DFT results

| formula | space group | case | method | remark | result | measured |
|---|---|---|---|---|---|---|
| SbSeO | - | 2D slab | DFT (LDA) | - | calculated widest gap near the Fermi level 1.119 eV; calculated gap between filled and empty levels 1.119 eV | - |
| hexagonal perovskite Ba5Nb4O15 | - | Te_Nb defect (6-fold site), on 1 of 4 sublattice sites | DFT-HSE06 | - | calculated widest gap near the Fermi level 2.184 eV; calculated gap between filled and empty levels 1.058 eV; net spin moment of the cell 1 μB; largest spin moment on one atom 0.173 μB | undoped Ba5Nb4O15 (layered perovskite, P-3m1): band gap = 3.85 eV |
| MgPb2S3 | P-3m1 | Sb substituting for S (next to 3 Mg and 3 Pb), 1 in 12 | SG4 | - | calculated widest gap near the Fermi level 0.218 eV; calculated gap between filled and empty levels 0.000 eV | - |
| ScGaN2 | No. 8 | - | DFT-HSE06 | - | calculated widest gap near the Fermi level 3.012 eV; calculated gap between filled and empty levels 3.012 eV | - |
| ZrGe2O6 | No. 15 | - | HSEsol | - | calculated widest gap near the Fermi level 5.963 eV; calculated gap between filled and empty levels 5.963 eV | - |
| Y2In3Al3N8 | No. 81 | neutral Va_Y defect (site 2 of 2), 32 atoms per supercell | DFT-HSE06 | - | calculated widest gap near the Fermi level 0.800 eV; net spin moment of the cell 3 μB; largest spin moment on one atom 0.591 μB | - |
| Ga7AlP7As | No. 8 | - | MS-PBEl | - | calculated widest gap near the Fermi level 1.766 eV; calculated gap between filled and empty levels 1.766 eV | - |
| chalcopyrite silver gallium sulfide | No. 122 | - | GW (G₀W₀@r2SCAN) | - | calculated widest gap near the Fermi level 2.080 eV; calculated gap between filled and empty levels 2.080 eV | band gap = 2.62 eV (298 K) |
| hexagonal perovskite Ba5Ta4O15 | - | Cs_Ba defect (site 1 of 3), on 1 of 5 sublattice sites | DFT (LDA) | - | calculated widest gap near the Fermi level 3.011 eV; calculated gap between filled and empty levels 0.000 eV | Ba5Ta4O15 (P-3m1): optical gap = 4.06 eV (undoped) |
| FrInO2 | No. 122 | neutral Va_O defect, 32 atoms per supercell | DD-RSH-CAM | - | calculated widest gap near the Fermi level 3.604 eV; calculated gap between filled and empty levels 3.604 eV | - |
| KBC4N4 | No. 88 | - | LAK | - | calculated widest gap near the Fermi level 6.785 eV; calculated gap between filled and empty levels 6.785 eV | - |
| pyroxene-type BiGaO3 | - | Al_Ga defect, doped with 25% aluminum | DFT-r2SCAN | - | calculated widest gap near the Fermi level 2.508 eV; calculated gap between filled and empty levels 2.508 eV | - |
| Mg3HgZn4Te8 | No. 156 | In_Zn defect (site 1 of 4), on 1 of 12 sublattice sites | optPBE-vdW | doubtful | calculated widest gap near the Fermi level 0.293 eV | - |
| CaMoO4 | I41/amd | neutral Mo vacancy, 48-atom cell | DD-RSH-CAM | - | calculated widest gap near the Fermi level 3.468 eV; calculated gap between filled and empty levels 3.468 eV; net spin moment of the cell 6 μB; largest spin moment on one atom 1.507 μB | undoped CaMoO4 (I41/a): band gap = 4.76 eV (single crystal, optical absorption edge) |
| Cd3ZnS4 | No. 115 | In_Cd defect (site 2 of 2), on 1 of 12 sublattice sites | DFT-HSE06 | - | calculated widest gap near the Fermi level 1.994 eV; calculated gap between filled and empty levels 0.000 eV | - |
| Li3CuCl4 | No. 160 | Te_Cl defect (site 4 of 4), on 1 of 16 sublattice sites | DFT-r2SCAN | - | calculated widest gap near the Fermi level 2.311 eV; calculated gap between filled and empty levels 0.000 eV | - |
| Ga3AlP4 | No. 24 | - | r2SCANh | - | calculated widest gap near the Fermi level 2.364 eV; calculated gap between filled and empty levels 2.364 eV | - |
| Ga2Te5 (digallium pentatelluride) | No. 12 | neutral Va_Ga defect, 35 atoms per supercell | HSE06+D3(BJ) | - | calculated widest gap near the Fermi level 0.503 eV; calculated gap between filled and empty levels 0.000 eV | Ga2Te5 (I4/m): smallest direct gap = 1.36 eV (film, optical absorption corrected for scattering) |
| Al2BP3 | No. 8 | neutral Va_Al defect (site 2 of 4), 72 atoms per supercell | DFT-HSE06 | - | calculated widest gap near the Fermi level 0.846 eV; calculated gap between filled and empty levels 0.000 eV | - |
| Ba2InTaO6 | Fm-3m | Sr substituting for Ba, 1 in 8 | DFT-HSE06 | - | calculated widest gap near the Fermi level 5.956 eV; calculated gap between filled and empty levels 5.956 eV | - |
| cubic magnesium peroxide | - | Ti_Mg defect, on 1 of 16 sublattice sites | DFT-HSE06 | - | calculated widest gap near the Fermi level 3.661 eV; calculated gap between filled and empty levels 2.632 eV; net spin moment of the cell 2 μB; largest spin moment on one atom 1.277 μB | MgO2 (Pa-3): optical gap = 4.41 eV (nanostructure, UV-Vis absorption) |
| ScGa2AlN4 | No. 115 | neutral Va_Ga defect, 32 atoms per supercell | DD-RSH-CAM | doubtful: a hybrid seldom loses a moment, so this one has probably kept a false state from its start | calculated widest gap near the Fermi level 1.688 eV; calculated gap between filled and empty levels 0.000 eV; net spin moment of the cell 0.000 μB; largest spin moment on one atom 0.000 μB | - |
| Rb2CdSe2O6 | No. 166 | P_O defect, on 1 of 24 sublattice sites | DD-r2SCANH | doubtful | calculated widest gap near the Fermi level 3.513 eV | undoped Rb2CdSe2O6 (R-3m): band gap = 4.75 eV (powder, UV-vis diffuse reflectance) |
| SnPt3S2Se6 | - | neutral Va_Se defect (site 6 of 6) in a sheet, 36 atoms per supercell | HSEsol+SOC | - | calculated widest gap near the Fermi level 0.932 eV; calculated gap between filled and empty levels 0.932 eV | - |